Simulation summary

When A15 IrCr₃ is calculated with vdW-DF3-opt2 (remark: in its own antiferromagnetic order), the net magnetization is 0.00 Bohr magnetons per atom.
When alpha-tin is calculated with vdW-DF3-opt2, the C33 is 57.0 GPa, the C44 is 25.8 GPa and the C66 is 25.8 GPa. Measurements on it find a C44 of 36.2 GPa (gray tin).
When NdB₄ (neodymium tetraboride) (P4/mbm) is calculated with HSE, the lattice constant a is 7.213 Å and the lattice constant c is 4.106 Å. In the lab, NdB4 (P4/mbm) shows a = 7.178, c = 4.1 Å (diffraction).
When beryl (Be₃Al₂Si₆O₁₈) is calculated with DFT-LDA, the formation energy from the elements is -3.18 eV/atom. As measured, it has a formation enthalpy of -9007 kJ/mol (beryl, 298 K).
When Nd₂Te₃ (neodymium sesquitelluride) (Pnma) is calculated with r²SCANh, the average volume per atom is 33.0 Å³ per atom. When it is measured, the volume is 31.72 Å³/atom (153 K, diffraction).
When dolomite (calcium magnesium carbonate) is calculated with PBE0, the G_iso is 47.2 GPa, the orientation-averaged Young's modulus is 121 GPa, the Poisson's ratio (polycrystalline average) is 0.287, the C11 is 205 GPa, the C12 is 68.6 GPa and the C13 is 57.9 GPa. As measured, it has a shear modulus of 45 GPa (dolomite), a Young's modulus of 116.6 GPa (dolomite), a Poisson's ratio of 0.3 (dolomite), a C11 of 206 GPa (Brillouin scattering), a C12 of 71 GPa (dolomite) and a C13 of 57.4 GPa (dolomite).
When Ba2YGaTe5 (Cmc21) is calculated with HSEsol, the formation energy from the elements is -1.52 eV/atom.
We ran rVV10 on CrPdO₂ delafossite and found that its G_iso is 63.0 GPa, its orientation-averaged Young's modulus is 168 GPa, its Poisson's ratio (polycrystalline average) is 0.334, its C11 is 221 GPa, its C12 is 97.0 GPa and its C13 is 132 GPa.
We ran optB88-vdW on the Pr-Ni compound PrNi₅ (P6/mmm) and found that its formation energy from the elements is -0.30 eV/atom. In the lab, it shows a formation enthalpy of -161 kJ/mol, or -0.278 eV/atom (298 K, aluminium solution calorimetry).
When Tl₆SeI₄ (thallium selenoiodide) (P4/mnc) (geometry optimized at the r²SCAN+rVV10 level) is calculated with DD-r²SCANH with spin-orbit coupling, the calculated lowest direct bandgap is 2.05 eV. As measured, it has a band gap of 1.86 eV (tetragonal, direct).
When cubic Laves phase Co₂Ta is calculated with vdW-DF3-opt2, the average volume per atom is 12.4 Å³ per atom. When Co2Ta (Fd-3m) is measured, the volume is 12.59 Å³/atom (diffraction).
When rock-salt cesium hydride is calculated with r²SCAN+D3, the average volume per atom is 31.6 Å³ per atom. Experimentally, it has a volume of 32.40 Å³/atom (diffraction).
When CeAl₂ (cerium dialuminide) (Fd3̄m) is calculated with AM05, the bulk modulus B is 78 GPa. When it is measured, the bulk modulus is 63 GPa (C15 Laves, powder, 298 K, methanol-ethanol medium, high-pressure XRD).
We ran DD-r²SCANH with spin-orbit coupling on Pb₂NbO₈Se₂Cl (P2₁) (at the r²SCAN equilibrium geometry) and found that its calculated lowest direct bandgap is 4.66 eV.
We ran r²SCAN with independent particles and HSE06's gap, where absorption reaches 1 per μm on Pb3Bi(PO4)3 (Cc) (on the r2SCAN structure) and found that its calculated optical gap E_opt is 5.14 eV.
We ran GGA-PBEsol on zinc-blende mercuric telluride and found that its lattice constant a is 6.509 Å. In experiments on it, a = 6.42 Å (zincblende, 300 K).